Computed values

crystal, space group, system, expt., method, remark, result
Ga₃NbTa₄, I4/mmm, -, -, MACE-MPA-0 (machine-learned potential), -, E_form -0.14 eV atom⁻¹
AlCuIn₂O₅, P3m1, -, -, r2SCAN+rVV10, -, atomic volume 11.8 Å^3/atom
Ag₁₂In₃Sn, P4/mmm, -, -, TM, -, E_form -0.08 eV atom⁻¹
benzene I (C₆H₆), -, "+2.25% biaxial strain in the (010) plane, other dimensions held", -, HSE06+D3(BJ), doubtful: the cell isn't fully relaxed, electron effective mass 1.82 m_0
CeCoRu, Imma, -, -, DFT-PBEsol, -, net spin moment 0.21 Bohr magnetons per atom
IrF4, Fdd2, -1% biaxial strain in the (100) plane, -, DFT-PBEsol, -, net spin moment 0.20 Bohr magnetons per atom
C₈H₆N₂O₂Te₄, P-1, at 1.5 GPa, -, HSE06+D3(BJ), -, atomic volume 12.6 Å^3/atom
C₅Pb₂Si₅Sn₂, R3m, on the lattice of Ge2Si5C5Sn2, -, DFT-r2SCAN, -, avg. NN distance rNN 2.004 Å; mean bond length between the Pb site and its 4 nearest neighbours 2.496 Å
Ba2IrPtSe6, Fm-3m, -, -, LAK, -, "near-Fermi-level density of states (DOS, window half-width ≈ 0.2 eV) 1.127 states/eV per atom"
Ge₃O₈Pb, C2/m, -, -, DFT-r2SCAN, -, electron effective mass 0.19 m_0
Hf₂PtW, P4/mmm, -, -, rSCAN, -, "near-Fermi-level density of states (DOS, window half-width ≈ 0.2 eV) 0.631 states/eV per atom; Fermi-surface average of vF 4.746 10⁵ m/s"
CaNi₃O₈Ru, R-3m, on the lattice of BaRuNi3O8, -, SOGGA11, -, net spin moment 0.31 Bohr magnetons per atom
BaO₈V₃, C2/m, -, -, PBEsol+DMFT, -, largest lasting magnetic moment of any d shell in the paramagnetic regime 0.928 μ_B; max. instantaneous d moment 1.530 μ_B
MnNi₂, Cmcm, -, -, MACE-MPA-0 (machine-learned potential), not the ground state, lowest optical-branch frequency at the BZ center (negative for an imaginary mode) 87.66 cm⁻¹
ScSbS2, C2/c, -, -, r2SCAN+SOC, -, "near-Fermi-level density of states (DOS, window half-width ≈ 0.2 eV) 0.148 states/eV per atom"
As₅P, -, two-dimensional crystal, -, DFT-PBEsol, doubtful: the gap is so narrow that the bands may be inverted, electron effective mass 0.21 m_0
B₅Ga₃N₇P, P3m1, -, -, DFT-PBEsol, -, electron effective mass 0.88 m_0
Ag₅Pt₃, Cmmm, -, -, DFT-PBEsol, -, E_form 0.04 eV atom⁻¹
C₁₀H₆O₆, C2/c, at 6 GPa, "C10H6O6 (C2/c) at ambient pressure: volume = 10.47 Å³/atom (296 K, diffraction)", r2SCAN+D4, -, atomic volume 8.0 Å^3/atom
Ni₃W, Pm-3n, -, -, DFT-r2SCAN, -, VRH Poisson's ratio 0.395; isotropic aggregate VP 5.237 km/s; aggregate shear-wave velocity VS 2.181 km/s; θD^el 322.9 K
AgGa₃Ir₄, P4/mmm, -, -, DFT-r2SCAN, -, density 15.71 g/cc; avg. NN distance rNN 2.624 Å; a-axis length 4.286 Å; c lattice constant 6.248 Å; mean bond length between the Ag site and its 8 nearest neighbours 2.710 Å
BaMoSe3, P63/mmc, at 1 GPa, -, DFT-HSE06, -, net spin moment 0.32 Bohr magnetons per atom
Au₂Pd, C2/m, -2.4% uniaxial strain along [010], -, DFT-PBEsol, -, "near-Fermi-level density of states (DOS, window half-width ≈ 0.2 eV) 0.371 states/eV per atom; σ (uniaxial, tension positive) -1.425 GPa"
MnFePd2Ni4, P4/mmm, +0.5% biaxial strain in the (001) plane, -, optB88-vdW, -, "near-Fermi-level density of states (DOS, window half-width ≈ 0.2 eV) 0.737 states/eV per atom; degree of spin polarisation around EF -40.00 %; maximum local spin moment 3.459 μ_B"